Calculated properties

| crystal | symmetry | system | method | remark | result | experimental value |
|---|---|---|---|---|---|---|
| rhombohedral ordered Ga₀.₅Al₀.₅P | R3m, no. 160 | - | GFN1-xTB (tight binding) | - | volume 21.9 Å³ per atom | - |
| AlB3N4 | C2/m | - | PBE0@PBE | - | calculated smallest direct gap 4.793 eV | - |
| CuGaF4 | R-3m | - | SevenNet-l3i5 (machine-learned potential) | - | volume 11.3 Å³ per atom | - |
| HfO2 | Pca21 | - | GW (G0W0@PBE) | - | calculated smallest direct gap 6.183 eV | HfO2 (monoclinic, P21/c): smallest direct gap 5.61 eV (powder, 300 K, diffuse reflectance) |
| delta-tantalum nitride | Fm3̄m, no. 225 | - | PBE | without LO-TO splitting | top optical phonon 380 cm⁻¹ | - |
| orthorhombic MnNbP | Pnma, no. 62 | -1% axial strain in the [010] direction | MACE-MPA-0 (machine-learned potential) | - | volume 13.2 Å³ per atom | - |
| CoTe | P63/mmc | at 2 GPa | LAK | - | density of states within about 0.2 eV of the Fermi level 0.592 states/eV per atom; mean Fermi velocity 3.523 10⁵ m/s | - |
| 10H-ZnS | P63mc | +0.8% biaxial strain in the (0001) plane | r²SCAN | - | volume 19.8 Å³ per atom | unstrained ZnS (10-layer polytype, P63mc): volume 19.76 Å³/atom (diffraction) |
| orthorhombic Pb₂ZrTiO₆ (PZT 50/50) | Pmm2, no. 25 | - | MACE-MPA-0 (machine-learned potential) | doubtful: it relaxed to a cell whose proportions differ from the given one's by over 8% | volume 14.7 Å³ per atom | - |
| trigonal AsIn₃P₂ | P3m1, no. 156 | - | r²SCAN | doubtful: it includes the strain energy of another functional's geometry | energy of formation -0.38 eV per atom | - |
| B1 yttrium monoselenide | - | - | LDA | - | volume 22.5 Å³ per atom | volume 23.19 Å³/atom (diffraction) |
| tetragonal RuO₂ (ruthenium dioxide) | P4₂/mnm, no. 136 | - | WC | - | density of states within about 0.2 eV of the Fermi level 0.581 states/eV per atom | - |